DFT results

IrNb (space group Pmma) was studied in r²SCAN, where its cell volume per atom equals 15.9 Å³ per atom. Experimentally, IrNb (P4/mmm) has a volume of 15.67 Å³/atom (diffraction). Within optB86b-vdW, Ag3BiCl6 (space group R-3) is found to have a total magnetic moment per atom of 0.00 μB per atom. AsInSeZn (space group Pmn21) was studied in r²SCAN+rVV10, where its enthalpy of formation equals -0.56 eV atom⁻¹. Within r²SCAN, Ta11O2 (space group P1) is found to have a total magnetic moment per atom of 0.00 μB per atom. Within r²SCAN, Mg2N4Si (space group P-4) is found to have a cell volume per atom of 12.2 Å³ per atom. The (112) surface of TiMoGe (space group Pnma) was studied in r²SCAN, where its work function Φ equals 4.32 eV. Within r²SCAN+rVV10, the (132) facet of CdMg4Te5 (space group I-4) is found to have an E_surf of 0.45 J/m². Within r²SCAN, Ho2InSe (space group P4/nmm) is found to have an enthalpy of formation of -1.15 eV atom⁻¹. A helium interstitial in La2MgMoO6 (space group P-1) was studied in r²SCAN, where its M_tot(host cell + one He atom) − M_tot(host cell) equals 0.00 Bohr magnetons. HfZr3C2 (space group R-3m) was studied in r²SCAN, where its compression modulus equals 138 GPa. Within r²SCAN+rVV10, the (201) surface of La2Cu2Al (space group P4/mbm) is found to have an E_surf of 1.07 J/m². Within r²SCAN+rVV10, the (001) facet of In2Se3Th (space group P21/m) is found to have an E_surf of 0.18 J/m². Within r²SCAN, the (20-21) surface of BaAu4Zn6 (space group P-6m2) is found to have an E_surf of 0.79 J/m². YCu2O4 (space group C2/c) was studied in r²SCAN+U, where its largest atom-resolved magnetic moment equals 0.64 Bohr magnetons, its saturation magnetisation μ_0M_s equals 0.00 T and its lowest energy among non-FM spin configurations, referenced to FM equals -2 meV per magnetic atom. Cd5SSe4 (space group P3m1) was studied in r²SCAN, where its electronic part of the relative permittivity at the r²SCAN level equals 6.19. CaIn5Pt (space group P4/mmm) was studied in r²SCAN, where its cell volume per atom equals 23.7 Å³ per atom. OSc3Zr (space group P4/mmm) was studied in r²SCAN, where its particle flatness (Wulff model) equals 1 and its particle elongation (Gibbs–Wulff construction) equals 1.01. thorium monoantimonide (space group Fm-3m) was studied in r²SCAN, where its total magnetic moment per atom equals 0.00 μB per atom. Within r²SCAN, O4SnV (space group I41md) is found to have a shear modulus G of 96 GPa and a Young's modulus of elasticity of 250 GPa. Ca2NiP2Pt (space group Pmc21) was studied in r²SCANh, where its cell volume per atom equals 18.6 Å³ per atom. Within derived from HSE06, and from the study of doping limits (r²SCAN+rVV10, against HSE06's band edges), As2BaSe4 (space group P21/c) is found to have an energy difference between the n-type and p-type doping limits of 0.82 eV. Within r²SCAN+U, 3R-copper(I) chromite is found to have a total magnetic moment per atom of 0.00 μB per atom. BeP4Si2Zn (space group I-4) was studied in G₀W₀@r²SCAN (with r²SCAN's spin-orbit coupling added), where its theoretical smallest direct gap from G0W0 with spin-orbit coupling equals 2.15 eV and its theoretical G0W0+SOC direct–fundamental gap difference equals 0.00 eV. Nb3Se2Ta (space group C2/m) was studied in r²SCAN, where its cell volume per atom equals 18.7 Å³ per atom. Within r²SCAN, the (10-12) surface of MnCoGe (space group P63mc) is found to have a r2SCAN molecular adsorption energy of NH3 of -0.85 eV. Within r²SCAN, InKO2 (space group R-3m) (gap: HSE06, wavelength: 589, thickness: 500) is found to have a theoretical E_P at the smallest direct gap of 0.00 eV. Within r²SCAN+U, CeNi(BO3)2 (space group R-3) is found to have a theoretical band gap after filling with lithium of 1.20 eV. Within r²SCAN+rVV10, PbY2Te4 (space group P2/m) is found to have a compression modulus of 38 GPa. A neutral silicon vacancy in lutetium disilicate (space group P43212) was studied in r²SCAN, where its change in net spin moment caused by a single vacancy equals 0.00 Bohr magnetons. Within HSE06, K2PbTe2 (space group Cmc21) is found to have a theoretical lowest direct bandgap of 1.70 eV and a theoretical band gap including spin-orbit coupling of 1.08 eV. Within r²SCAN, kyawthuite (bismuth antimonate) is found to have an electronic part of the relative permittivity at the r²SCAN level of 4.95. Within DD-r²SCANH with spin-orbit coupling, rubidium tetraselenotungstate (space group Pnma) is found to have a theoretical bandgap energy of 2.62 eV.